Mn2FeReO6 (P21/c): calculated and measured properties

Net moment
- calculated, r²SCAN+U: 0 μB/atom
- calculated, r2SCAN meta-GGA: 0.3 μB/atom
- calculated, PBE+U: 0 μB/atom
- expt.: 0.5 μB (saturation moment per atom, magnetisation)